Computed values

When Li2HfBr6 (P-31m) is calculated with r2SCAN+D3(BJ), the average volume per atom is 27 Å^3/atom. When Sc7ZrSb4 (I-42m) is calculated with DFT (r2SCAN), the average volume per atom is 23 Å^3/atom. When ordered Ba0.25Sr0.75InN (I4mm) is calculated with PET-OMAD-S (machine-learned potential), the average volume per atom is 21 Å^3/atom. When InGaZnO4 (R3m) (+2% biaxial strain in the (0001) plane) is calculated with DFT (r2SCAN), the average volume per atom is 12 Å^3/atom. We ran PET-OMAD-S (machine-learned potential) on hexagonal YPdAl (P-62m) and found that its average volume per atom is 19 Å^3/atom. When SnPd6Nb (P4/mmm) is calculated with r2SCAN+SOC, the average volume per atom is 16 Å^3/atom. When CdB2PbO6 (R-3) (+2.4% (10-10) biaxial strain) is calculated with DFT (r2SCAN), the average volume per atom is 12 Å^3/atom. We ran DFT (LDA) on PdSi (palladium monosilicide) (P4/nmm) and found that its average volume per atom is 14 Å^3/atom. Measurements on PdSi (Pnma) find a volume of 14.51 Å³/atom (diffraction). We ran DFT (r2SCAN) on ordered Sc2S2Te0.5Se0.5 (C2/m) and found that its average volume per atom is 24 Å^3/atom. We ran MS0 on ordered MnAs2.5P1.5 (P1) and found that its average volume per atom is 17 Å^3/atom. When Pt3CoSi8 (Pm-3m) is calculated with PET-OMat-S (machine-learned potential), the average volume per atom is 15 Å^3/atom. When ordered LaAl0.25Ga0.75 (Cm) (-1% (001) biaxial strain) is calculated with hybrid DFT (HSE06), the average volume per atom is 28 Å^3/atom.